According to GGA-PBEsol, AgBiS (P1) has a lattice constant a of 4.342 Å, a lattice constant b of 5.629 Å, a lattice constant c of 6.439 Å, a density of 7.750 g/cm³, a mean distance to the nearest neighbour of 2.547 Å and a shortest distance from Ag to its first shell of neighbours of 2.420 Å.
According to r2SCAN+rVV10, C2H8ZnN2O4Te2 (P21/c, #14) (at 8 GPa) has a lattice constant a of 7.201 Å, a lattice constant b of 9.417 Å, a lattice constant c of 6.039 Å, a density of 3.715 g/cm³ and a mean distance to the nearest neighbour of 1.175 Å.
According to r2SCAN+D3(BJ), C2H2N6O4 (P21/c, #14) (at 1.5 GPa) has a lattice constant a of 8.640 Å, a lattice constant b of 7.577 Å, a lattice constant c of 9.647 Å, a density of 2.057 g/cm³, a mean distance to the nearest neighbour of 1.220 Å and a shortest distance from C to its first shell of neighbours of 1.084 Å. In the lab, C2H2N6O4 (P21/c) shows a = 9.213, b = 7.761, c = 10.18 Å (single crystal, 293 K, single-crystal X-ray diffraction, on the paper's own axes).
At the GGA-PBEsol level, LaMnGe (P4/nmm, #129) shows a lattice constant a of 4.065 Å, a lattice constant c of 7.411 Å, a density of 7.227 g/cm³, a mean distance to the nearest neighbour of 2.660 Å, a shortest distance from Mn to its first shell of neighbours of 2.468 Å and a longest distance from Mn to its first shell of neighbours of 2.468 Å. Experiment gives it a = 4.254 Å.